Computed values

Calculations on monoclinic Ga₂B₂AsP₃ [Pm, no. 6] (constrained to the Al₂B₂AsP₃ lattice) with HSE yield a computed minimum direct energy gap of 1.232 eV.
Calculations on tetragonal MgAg₂SiSe₄ [I4̄, no. 82] with HSE yield a computed minimum direct energy gap of 2.268 eV, a hole effective mass (harmonic mean over directions) of 0.946 m0, an arithmetic mean of the Voigt and Reuss shear moduli of 15.87 GPa, a polycrystalline Young's modulus (Hill) of 43.07 GPa, a stiffness matrix element C11 of 65.50 GPa and a stiffness matrix element C12 of 42.39 GPa.
Calculations on orthorhombic Li₂HgSiSe₂Te₂ [Fmm2, no. 42] with mBJ yield a computed minimum direct energy gap of 1.218 eV.
With HSE, we obtain for rhombohedral InAl₄PAs₄ [R3m, no. 160] a computed minimum direct energy gap of 1.901 eV.
With DD-RSH-CAM, we obtain for LiBa2AgBr6 [R3] a computed minimum direct energy gap of 5.874 eV.
With HSE, we obtain for tetragonal Cd₂Hg₂ZnS₅ [I4̄m2, no. 119] (-0.5% (001) biaxial strain) a computed minimum direct energy gap of 1.476 eV, a ΔE vs. the undeformed cell of 0.215 meV per atom and an average in-plane stress (tensile positive) of -0.283 GPa.
Calculations on triclinic Cu₂Al₂S₂TeSe [P1, no. 1] with HSE yield a computed minimum direct energy gap of 2.315 eV.
Calculations on rhombohedral KZn₂BO₃Cl₂ [R32, no. 155] (+1.5% (0001) biaxial strain) with GGA-PBEsol yield a computed minimum direct energy gap of 4.164 eV.
Calculations on orthorhombic RbNa₂H₃ [Immm, no. 71] (uniaxial [001] strain of +1.5%) with mBEEF yield a computed minimum direct energy gap of 4.053 eV.
With r²SCAN, we obtain for trigonal InAl₂N₃ [P3̄m1, no. 164] (uniaxial [11̄00] strain of +1%) a computed minimum direct energy gap of 3.449 eV.
Calculations on tetragonal BaSrCa₂P₂O [I4mm, no. 107] (uniaxial [001] strain of -0.5%) with HISS yield a computed minimum direct energy gap of 1.762 eV, a ΔE vs. the undeformed cell of 0.173 meV per atom and a uniaxial stress σ (positive in tension) of -0.458 GPa.
With HSE, we obtain for tetragonal MgCdZn₂S₄ [I4̄2m, no. 121] a computed minimum direct energy gap of 3.227 eV.
Calculations on tetragonal Al₄NP₃ [P4̄m2, no. 115] (constrained to the Ga₄NP₃ lattice) with HSE yield a computed minimum direct energy gap of 1.785 eV.
With HSE06+D3, we obtain for HfS3 [P21/m] (+1.8% shear strain between [100] and [010]) a computed minimum direct energy gap of 1.927 eV, a ΔE vs. the undeformed cell of 0.758 meV per atom and a shear stress σs of 0.666 GPa. In experiments on HfS3 (monoclinic ZrSe3-type, P21/m), the smallest direct gap is 2.3 eV (nanostructure, UV-vis-NIR absorption).
With QSGW, we obtain for rock-salt NaCl ((110) in-plane biaxial strain of +2.4%, no out-of-plane cell relaxation) a computed minimum direct energy gap of 9.189 eV. As measured, unstrained NaCl (NaCl structure, Fm-3m) has a band gap of 8.5 eV (approximate value).
With HSE, we obtain for monoclinic Cd₄SSe₃ [Pm, no. 6] (-0.8% (001) biaxial strain) a computed minimum direct energy gap of 1.622 eV, a ΔE vs. the undeformed cell of 0.833 meV per atom and an average in-plane stress (tensile positive) of -0.594 GPa.
Calculations on cubic K₂NaIrH₆ [Fm3̄m, no. 225] (-0.8% (110) biaxial strain) with OFR2 yield a computed minimum direct energy gap of 2.703 eV.
With TPSSh, we obtain for Al2AsP [C222] a computed minimum direct energy gap of 2.041 eV.
Calculations on rhombohedral Ba₂NF [R3̄m, no. 166] (at 6 GPa) with GGA-PBEsol yield a computed minimum direct energy gap of 0.625 eV.
Calculations on orthorhombic K₂Na₂MgZn₃P₄ [Fmm2, no. 42] ([100] axis strained by +3%, remaining dimensions unchanged) with r²SCAN+D3(BJ)-ATM yield a computed minimum direct energy gap of 1.250 eV.
Calculations on monoclinic TiZrSnS₆ [Cm, no. 8] (+0.8% (001) biaxial strain) with DFT-LDA yield a computed minimum direct energy gap of 0.625 eV.
With HSE, we obtain for Cs3K2AuSb2 [R-3m] (+2.4% biaxial strain in the (0001) plane, other dimensions held) a computed minimum direct energy gap of 1.793 eV.
With PBE0, we obtain for trigonal Mg₂STe [P3m1, no. 156] (at 1 GPa) a computed minimum direct energy gap of 3.070 eV.
Calculations on tetragonal Au₂AlGaS₄ [I4̄, no. 82] with RS-DDH+SOC yield a computed minimum direct energy gap of 1.265 eV.